Simulation summary

Calculations on AlBNAs (P-6m2, no. 187) with PBEsol+D3(BJ) yield a theoretical lowest direct band-gap energy E_dir of 0.629 eV.
Calculations on Ba2SnTiO6 (barium tin titanium oxide) (Pmm2, no. 25) with PBE yield a theoretical lowest direct band-gap energy E_dir of 2.244 eV.
Calculations on LiH2N (I-4) with HSE06@PBE yield a theoretical lowest direct band-gap energy E_dir of 5.199 eV.
With PBE, we obtain for VCoSi (F-43m) (+3% uniaxial strain along [001]) a theoretical lowest direct band-gap energy E_dir of 0.850 eV.
With HSE06@PBE, we obtain for GaAl5N6 (gallium aluminum nitride) (P31m, no. 157) (biaxial ε_∥ = -1%, (11-20) plane) a theoretical lowest direct band-gap energy E_dir of 5.041 eV.
With PBE0, we obtain for stishovite (SiO2) (P4_2/mnm, no. 136) a theoretical lowest direct band-gap energy E_dir of 7.963 eV. Measurements on it find an optical gap of 8.75 eV (single crystal, 290 K, optical absorption threshold).
Calculations on YSc4GaN6 (yttrium scandium gallium nitride) (P4mm, no. 99) with r2SCAN0 yield a theoretical lowest direct band-gap energy E_dir of 1.982 eV.
Calculations on ordered AlAs0.75Sb0.25 (Cm, no. 8) (biaxial ε_∥ = -0.5%, (010) plane) with HSE06@PBE yield a theoretical lowest direct band-gap energy E_dir of 1.706 eV.
Calculations on ordered Mg0.5Zn0.5O (P3m1, no. 156) with r2SCAN yield a theoretical lowest direct band-gap energy E_dir of 2.327 eV. In experiments on Mg0.5Zn0.5O (alloy, P63mc), the band gap is 4.5 eV (film).
Calculations on Sc2CaTiO6 (scandium calcium titanium oxide) (R3, no. 146) with HSE06 yield a theoretical lowest direct band-gap energy E_dir of 5.088 eV.
Calculations on Hf3SnO8 (hafnium tin oxide) (I-42m, no. 121) with PBE yield a theoretical lowest direct band-gap energy E_dir of 3.712 eV.
Calculations on LuF3 (P-3m1) (+3% shear strain between [1-100] and [11-20]) with PBE0@PBE yield a theoretical lowest direct band-gap energy E_dir of 11.01 eV.
Calculations on Si3GeO8 (C2) with PBE0@PBE yield a theoretical lowest direct band-gap energy E_dir of 7.516 eV.
Calculations on ordered LiTa0.5Nb0.5O3 (P4mm, no. 99) with PBE0@PBE yield a theoretical lowest direct band-gap energy E_dir of 5.279 eV.
Calculations on InGaO3 (indium gallium oxide) (I4/mcm, no. 140) (under 9 GPa) with PBE yield a theoretical lowest direct band-gap energy E_dir of 0.574 eV. When InGaO3 (β-Ga2O3 type, C2/m) at ambient pressure is measured, the band gap is 3.3 eV (approximate).
Calculations on ordered NaCl0.8Br0.2 (R-3m, no. 166) with r2SCAN yield a theoretical lowest direct band-gap energy E_dir of 5.124 eV.
With HSE06@PBE, we obtain for RbSbF6 (R-3, no. 148) (lattice fixed to that of RbAsF6) a theoretical lowest direct band-gap energy E_dir of 7.895 eV.
Calculations on MgCd3S2Se2 (P3m1) with GW (G0W0 from PBEsol) yield a theoretical lowest direct band-gap energy E_dir of 1.794 eV.
Calculations on a two-dimensional (2D) nanosheet of Cd2ZnCl6 (cadmium zinc chloride) (in-plane strain: +2.4%, biaxial) with LDA yield a theoretical lowest direct band-gap energy E_dir of 4.000 eV.
With PBE0, we obtain for ordered Mg0.5Zn0.5WO4 (P2, no. 3) a theoretical lowest direct band-gap energy E_dir of 5.338 eV.
With PBEsol, we obtain for ordered Sr0.5Ca0.5HfO3 (I-42m, no. 121) a theoretical lowest direct band-gap energy E_dir of 4.110 eV.
Calculations on akimotoite (MgSiO3) (R-3) with HSE06@PBE yield a theoretical lowest direct band-gap energy E_dir of 8.466 eV. Experimentally, MgSiO3 (enstatite, Pbca) has a band gap of 8.8 eV (300 K, normal-incidence specular reflectance).
Calculations on ordered Ga0.25Al0.75As0.25Sb0.75 (Cm, no. 8) (biaxial ε_∥ = -2%, (100) plane) with PBEsol yield a theoretical lowest direct band-gap energy E_dir of 0.509 eV.
With PBE0@PBE, we obtain for HgZn2S3 (mercury zinc sulfide) (P6_3mc, no. 186) a theoretical lowest direct band-gap energy E_dir of 2.309 eV.